formula & space group & system & observed & theory & remark & result \\
\hline
AuCuGa2Te3Se & Cm & - & - & r²SCAN & - & mean atomic volume 27.3 A^3/atom \\
Zn2PtZr & F-43m & - & - & r²SCAN & - & DOS within ~0.2 eV of EF 0.383 states/eV per atom; mean Fermi velocity ⟨vF⟩ 3.757 10⁵ m/s; directionally averaged bare plasma frequency 2.914 eV; directionally averaged resistivity–mean free path product 23.32 10⁻¹⁶ Ω m² \\
InAl2GaAsBi3 & Pm & 1 GPa & - & Hartree-Fock & - & mean atomic volume 31.0 A^3/atom \\
AlTaNb & Imma & in the NbWAl lattice & - & OFR2 & - & DOS within ~0.2 eV of EF 0.698 states/eV per atom \\
A15 V3Ir & Pm-3n & +3.6% biaxial strain in the (111) plane, other dimensions held & - & WC & - & DOS within ~0.2 eV of EF 0.727 states/eV per atom \\
FeO4 & I-42m & 6 GPa & - & HSE06+D3 & - & lowest optical phonon frequency at Γ (imaginary shown as negative) 114.9 1/cm \\
OsBaAsO6 & P312 & - & - & GGA-PBEsol & not the ground state; doubtful & mean atomic volume 14.4 A^3/atom \\
Ba3SrHf2Se4S4 & P1 & - & - & r²SCAN & - & mean atomic volume 32.2 A^3/atom \\
YNi2SiP & I4mm & - & - & r²SCAN & - & density ρ 6.166 g/cm³; average nearest-neighbor distance 2.418 angstrom; unit cell dimension a 3.888 angstrom; lattice parameter c 9.456 angstrom; average Ni-site bond length (4 nearest neighbors) 2.278 angstrom \\
PdNa2C2 & P-3m1 & -1.2% strain applied along the [0001] axis & - & LDA & - & mean atomic volume 16.9 A^3/atom \\
D022 TaAl3 & I4/mmm & - & band gap = 0 eV (metallic, no gap) & HSE & - & calculated energy band gap 0.00 eV \\
rubidium cadmium chloride (RbCdCl3) & P6_3/mmc & biaxially strained by +1.5% in the (10-10) plane & unstrained RbCdCl3 (Pnma): volume = 26.90 Å³/atom (diffraction) & PET-OMat-S (machine-learned potential) & - & mean atomic volume 31.6 A^3/atom \\
CuHg2GaSe4 & I-42m & - & - & BLYP+D3(BJ) & - & calculated energy band gap 0.00 eV \\
RuLaCa2O6 & P-1 & - & - & GGA-PBEsol & not the ground state & total magnetic moment per atom 0.30 μB/atom \\
NbWC2 & P31m & - & - & r²SCAN & - & calculated energy band gap 0.00 eV \\
sodium disulfide (NaS) & Immm & - & - & M06-SX & - & calculated energy band gap 2.43 eV \\